Computed values

MgMnIn4Se8 (R3m) by DFT (r2SCAN) (remark: not the ground state) -> computed bandgap energy 0.0 eV
Pd4CoIr7 (C2) by hybrid DFT (HSE06) -> computed bandgap energy 0.0 eV
CrV3P4 (Pm) by DFT (PBEsol) -> computed bandgap energy 0.0 eV
NaCdAsO4 (I-4), on the lattice of NaZnAsO4 by HSEsol -> computed bandgap energy 4.2 eV
CoCu3C6N6 (P-31m), on the lattice of CoAg3C6N6 by hybrid DFT (HSE06) -> computed bandgap energy 3.9 eV
Ta3NbRu2 (P-1) by DFT (r2SCAN) -> computed bandgap energy 0.0 eV
L12 TiIr3 (Pm-3m), at 2 GPa by PBEsol+DMFT -> computed bandgap energy 0.0 eV
NaAgSe (Cmme) by hybrid DFT (HSE06) -> computed bandgap energy 2.8 eV
C9H11ClN2O (P-1), at 0.5 GPa by HSE06+D3 -> computed bandgap energy 3.8 eV
Co8Pt (I4/mmm), +1% uniaxial strain along [110], other dimensions held by DFT (PBEsol) -> computed bandgap energy 0.0 eV
MgGa2SSe3 (P1), -1% uniaxial strain along [001] by mTASK -> computed bandgap energy 3.9 eV
Cd5HgS3Te3 (Cm), -0.8% biaxial strain in the (001) plane by hybrid DFT (HSE06) -> computed bandgap energy 1.1 eV
Sc4AsSb2Bi (P2/m), at 1.5 GPa by hybrid DFT (HSE06) -> computed bandgap energy 0.0 eV
Cd4GeSTe4 (I4mm) by HSE12 -> computed bandgap energy 0.0 eV
Sb3AsSe3 (R-3m), on the lattice of Sb3AsTe3 by HSE06+D3(BJ) -> computed bandgap energy 0.0 eV
C20H10N2 (P-1), at 3 GPa by DD-RSH-CAM -> computed bandgap energy 1.7 eV
ilmenite-type MgTiO3, R-3 order with 25% unlike pairs by hybrid DFT (HSE06) -> computed bandgap energy 5.3 eV [expt.: MgTiO3 (geikielite, R-3): band gap = 3.7 eV]
Al2Ga2N3As (P3m1), -1.2% uniaxial strain along [0001] by LAK -> computed bandgap energy 0.0 eV
LiLuO2 (I41/amd), +0.75% biaxial strain in the (110) plane by TASK -> computed bandgap energy 6.2 eV
Ba2AgLiTe2F2 (P-4m2), +6.75% shear strain between [001] and [100] by GW (G0W0 from HSE06) -> computed bandgap energy 3.5 eV
Ac2SiI2 (P-3m1) by DFT-LDA -> computed bandgap energy 0.2 eV
SrCu2O2 (I41/amd), +0.5% biaxial strain in the (110) plane by hybrid DFT (HSE06) -> computed bandgap energy 3.2 eV [expt.: unstrained SrCu2O2 (I41/amd): band gap = 3.3 eV (298 K)]
NaSbS2 (P4/mmm) by WC -> computed bandgap energy 0.0 eV [expt.: NaSbS2 (C2/c): optical gap = 1.73 eV (at room temperature, by diffuse reflectance, on a powder)]
antifluorite Mg2Ge (Fm-3m), +1% biaxial strain in the (111) plane by DFT-LDA (remark: doubtful: the gap is so narrow that the bands may be crossed or inverted) -> computed bandgap energy 0.1 eV [expt.: unstrained Mg2Ge (Fm-3m): band gap = 0.55 eV (polycrystal, thermal gap, extrapolated to 0 K)]
La2AuCdSi2 (P-6m2) by vdW-DF-cx -> computed bandgap energy 0.0 eV
C2H12Ga2N2 (P21/c) by TASK -> computed bandgap energy 6.6 eV
YGe2 (I41/amd), -2% biaxial strain in the (001) plane by SCAN+rVV10 -> computed bandgap energy 0.0 eV [expt.: unstrained YGe2 (Cc (tetragonal), I41/amd): band gap = 0 eV (a metal, no gap)]
LaAg5Te4 (C2/m) by hybrid DFT (HSE06) -> computed bandgap energy 0.8 eV
AgNCO (R3m) by WC -> computed bandgap energy 1.9 eV
Zr6GaP2 (P-62m) by BEEF-vdW -> computed bandgap energy 0.0 eV
Y4Ag4Se3STe4 (Pm), +1.8% shear strain between [001] and [010] by DFT-LDA -> computed bandgap energy 1.4 eV
Zr2WGe6 (C222) by HSEsol -> computed bandgap energy 0.0 eV